Simulation summary

trigonal FeCoNi in P3m1; r2SCAN meta-GGA; density of states within about 0.2 eV of the Fermi level: 0.986 states/eV per atom; mean Fermi velocity: 2.994 10⁵ m/s; spin polarisation near the Fermi level: -72.41 %; largest spin moment on one atom: 2.844 μB
tetragonal MoP in I41md, using the TaP cell parameters; r2SCAN meta-GGA; density of states within about 0.2 eV of the Fermi level: 0.620 states/eV per atom; mean Fermi velocity: 3.907 10⁵ m/s
NaCl-type YSb; DFT (PBEsol); density of states within about 0.2 eV of the Fermi level: 0.148 states/eV per atom; shear modulus (Hill average): 36.93 GPa; Young's modulus (Hill average): 93.33 GPa; elastic constant C11: 163.2 GPa; elastic constant C12: 17.16 GPa; elastic constant C44: 22.52 GPa
orthorhombic Cu2CoAg in Pmmm; DFT (PBE); density of states within about 0.2 eV of the Fermi level: 0.909 states/eV per atom; spin polarisation near the Fermi level: -66.97 %; Drude plasma energy (mean over directions): 5.717 eV; resistivity times mean free path, ρλ (mean over directions): 9.934 10⁻¹⁶ Ω m²
tetragonal CuAsTe2 in P-4m2; DFT (PBEsol); density of states within about 0.2 eV of the Fermi level: 0.287 states/eV per atom; mean Fermi velocity: 4.117 10⁵ m/s
hexagonal Nb2CO in P-6m2; DFT (PBEsol); density of states within about 0.2 eV of the Fermi level: 0.126 states/eV per atom
beta-MnO2, under uniaxial strain of -1% in the [001] direction; revPBE; density of states within about 0.2 eV of the Fermi level: 0.197 states/eV per atom; largest spin moment on one atom: 2.400 μB; vs measured: unstrained MnO2 (rutile, P42/mnm): ordered moment 2.34 μB (for Mn, neutron scattering)
rock-salt TiN in Fm-3m; DFT-LDA; density of states within about 0.2 eV of the Fermi level: 0.391 states/eV per atom; mean Fermi velocity: 7.486 10⁵ m/s